Crystal & Space group & System & Theory & Calculated band gap [eV] & observed \\
\hline
SnCd$_4$SeTe$_4$ & I4/mmm & same cell size and shape as SnGe$_4$SeTe$_4$ & r²SCAN & 0.0 & - \\
MgVI4 & P2/m & - & LDA & 0.7 & - \\
MoSnSSe$_3$ & Cm & - & optPBE-vdW & 0.0 & - \\
Sn$_2$SSe$_3$ & P3m1 & same cell size and shape as W$_2$SSe$_3$ & HSE06+D3(BJ) & 0.0 & - \\
Zn2PN3 & Cmc21 & +1% biaxial strain in the (001) plane & HSE06 & 4.1 & unstrained Zn2PN3 (Cmc21): band gap = 3.7 eV (powder, diffuse reflectance) \\
Sc$_4$ZrZn$_5$ & P4/mmm & - & HSE12s & 0.0 & - \\
GeIn$_2$Te$_4$ & I-4 & - & r²SCAN & 0.8 & - \\
TiSiC$_2$ & R3m & - & HSE06 & 2.1 & - \\
BaAg$_2$As$_2$ & I4/mmm & - & LDA & 0.0 & - \\
β-GaSe & P6$_3$/mmc & - & HSE06+D3 & 1.9 & band gap = 2.01 eV (295 K, photoluminescence peak) \\
Hf2BAs & Cmcm & - & HSE06 & 0.0 & - \\
Zr3Se5Te & R3 & -4.5% biaxial strain in the (0001) plane & rev-vdW-DF2 & 0.0 & - \\
Pd5SnAs2 & Immm & on the lattice of Ni5SnAs2 & PBEsol & 0.0 & - \\
NaAgGa$_2$Te$_4$ & I-42m & - & HSE12s & 0.9 & - \\
CuCr$_5$Se$_8$ & F-43m & - & HSE06 & 0.0 & - \\
LaNiO3 & R-3c & +3% biaxial strain in the (0001) plane, other dimensions held & PBEsol & 0.0 & unstrained LaNiO3 (R-3c): band gap = 0 eV (a metal, no gap) \\
rutile-type PdF2 & P42/mnm & started as Pnnm & vdW-DF2 & 0.0 & - \\
Fe$_3$CoPd$_2$Ni$_6$ & P4mm & under biaxial strain of +1.5% in the (110) plane & HSE06 & 0.0 & - \\
Co$_5$PdPt$_2$ & R3m & - & PBEsol & 0.0 & - \\
Kr & Fm-3m & under biaxial strain of +2% in the (111) plane & SCAN & 8.0 & unstrained Kr (solid, Fm-3m): band gap = 11.7 eV (20 K, optical absorption) \\
HfS$_3$ & Cmcm & under biaxial strain of -1% in the (010) plane & HSE06+D3 & 1.7 & unstrained HfS3 (P21/m): band gap = 1.95 eV \\
SnSiTe3 & P-31m & -1.5% biaxial strain in the (0001) plane & mTASK & 0.0 & - \\
LaPdPtGe$_2$ & F222 & I-4m2 ordered phase & HSE06 & 0.0 & - \\
triclinic Mg$_2$V$_2$O$_7$ & - & uniaxial [010] strain of +1% & HISS & 5.4 & - \\